| formula | space group | case | theory | remark | result | measured |
|---|---|---|---|---|---|---|
| 3R-tantalum disulphide | - | ultrathin sheet, thickness 1 layer | PBE | - | density of electronic states g(E) within roughly 0.2 eV on either side of the Fermi level 0.738 states/eV per atom | - |
| HfSSe | P3m1 | neutral Se-on-S antisite, 27-atom cell, from the pure elements | PBE+D3(BJ) | - | ΔEf 0.56 eV | - |
| ordered W0.5Mo0.5SSe | Pm, monoclinic | - | PBE+D3(BJ) | - | average layer-to-layer distance 6.157 Å | - |
| SnSSe | Pm, monoclinic | ultrathin sheet, 2L | PBE+D3(BJ) | - | mean nearest-neighbor separation 2.635 Å; geometric thickness (center to center of the outermost atoms) 9.060 Å; average layer-to-layer distance 5.864 Å | - |
| alpha-NaFeO2-type potassium bismuth disulfide | - | (11-20)-oriented surface, film thickness 6.1 Å | PBE0@PBE | - | ionisation energy 4.97 eV | - |
| GaS | R-3m | sheet, 1 layer | PBE+D3(BJ) | - | ionisation energy 6.22 eV | GaS (P63/mmc): ionisation energy = 6.5 eV (ultraviolet photoemission in ultrahigh vacuum) |
| β-Sn3N4 | P63/m | (0001) surface, 5.2 Å film | LDA | doubtful: it includes the strain energy of another functional's geometry | E_surf 1.90 J/m² | - |
| GaAgSeTe | P3m1, trigonal | (11-20)-oriented surface, film thickness 5.8 Å | PBEsol | - | calculated direct band gap 1.235 eV | - |